Computed values

We ran r2SCAN meta-GGA on ThMnCuGe$_2$ (space group Cmme) and found that its E$_f$ is -0.53 eV/atom. We ran r2SCAN meta-GGA on Y$_2$Rh$_3$Si$_5$ (space group C2/c) and found that its ρ is 6.40 g/cm³, its formation energy with respect to competing phases is -28 meV/atom, its atomisation energy per atom is 5.82 eV/atom and its density of states at the Fermi level is 0.38 per eV per atom. In experiments on NaPt3B (P6/mmm), the volume is 14.67 Å³/atom (diffraction). We ran r2SCAN meta-GGA on NaPt$_3$B (space group P6/mmm) and found that its atomic volume is 14.8 Å^3/atom. When CsSCN (space group Pnma) is calculated with HSE06 hybrid DFT, the calculated smallest direct band-gap energy E$_g$,dir is 5.45 eV. When NaP$_2$N$_3$F$_2$ (space group Cm) is calculated with HSE06 hybrid DFT, the calculated electronic band gap is 6.34 eV. Experiment gives LiSi2N3 (Cmc21) an optical gap of 6.4 eV (the energy of exciton creation, at an unstated temperature, by diffuse reflectance). When LiSi$_2$N$_3$ (space group Cmc2$_1$) is calculated with HSE06 hybrid DFT, the calculated electronic band gap is 6.51 eV. We ran r2SCAN meta-GGA on CeFeCoB6 (space group Imm2) and found that its maximum local moment m$_{max}$ is 1.76 Bohr magnetons, its saturation magnetic polarisation J$_s$ is 0.35 T, its abs(P(E$_F$)) is 14 % and its ferromagnetic stabilization energy relative to the lowest competing magnetic order is 67 meV per magnetic atom. We ran r2SCAN meta-GGA on D022 VNi3 (space group I4/mmm) and found that its shear modulus is 110 GPa and its Young's modulus is 287 GPa. We ran r2SCAN+rVV10 on Tl$_2$BaHgI$_6$ (space group P2$_1$/m) and found that its atomic volume is 39.9 Å^3/atom. We ran r2SCAN meta-GGA on Ca$_2$Pd$_5$Zn$_{12}$ (space group Cm) and found that its E$_f$ is -0.45 eV/atom. We ran r2SCAN+U on Cs2NaFeF6 (space group Fm-3m) and found that its maximum local moment m$_{max}$ is 4.10 Bohr magnetons, its saturation magnetic polarisation J$_s$ is 0.00 T and its ferromagnetic stabilization energy relative to the lowest competing magnetic order is -1 meV per magnetic atom. We ran r2SCAN meta-GGA on Mg$_3$Ag$_8$Ga$_5$ (space group I4/mmm) (spin-paired calculation) and found that its shear modulus is 15 GPa and its Young's modulus is 42 GPa. When CaRh$_3$Si$_2$ (space group Imma) (spin-paired calculation) is calculated with r2SCAN meta-GGA, the calculated electronic band gap is 0.00 eV. We ran HSE06 hybrid DFT on BaIBr (space group Pnma) and found that its atomic volume is 37.9 Å^3/atom. When CsSO3 (space group P63mc) is calculated with DFT (PBE), the E$_f$ is -1.65 eV/atom. We ran DFT (PBE) on HfTaAl$_3$C$_4$ (space group P$\bar{6}$m2) and found that its bulk modulus K is 206 GPa. We ran r2SCAN meta-GGA on RaZnSbAs (space group P4/nmm) and found that its calculated electronic band gap is 0.00 eV. When K3CrMn2P3 (space group Cmme) is calculated with r2SCAN meta-GGA, the calculated electronic band gap is 0.00 eV. When AlTiTaO$_6$ (space group P4$_2$nm) is calculated with HSE06 hybrid DFT, the calculated electronic band gap is 3.74 eV. When Ca2Co3O8 (space group P-1) is calculated with r2SCAN+U, the E$_f$ is -1.74 eV/atom. We ran an optimally tuned hybrid with spin-orbit coupling on CsNbMoO6 (space group Ima2) and found that its calculated electronic band gap is 4.42 eV. We ran r2SCAN meta-GGA on K$_3$CoAs$_2$ (space group Ibam) (spin-paired calculation) and found that its atomic volume is 29.6 Å^3/atom. We ran r2SCAN meta-GGA on Cs$_2$KIrF$_6$ (space group Fm$\bar{3}$m) and found that its ρ is 5.39 g/cm³, its formation energy with respect to competing phases is -31 meV/atom and its atomisation energy per atom is 4.02 eV/atom. When Ca$_2$FeC (space group Immm) is calculated with r2SCAN+rVV10, the ρ is 2.54 g/cm³, the formation energy with respect to competing phases is 196 meV/atom and the atomisation energy per atom is 4.19 eV/atom.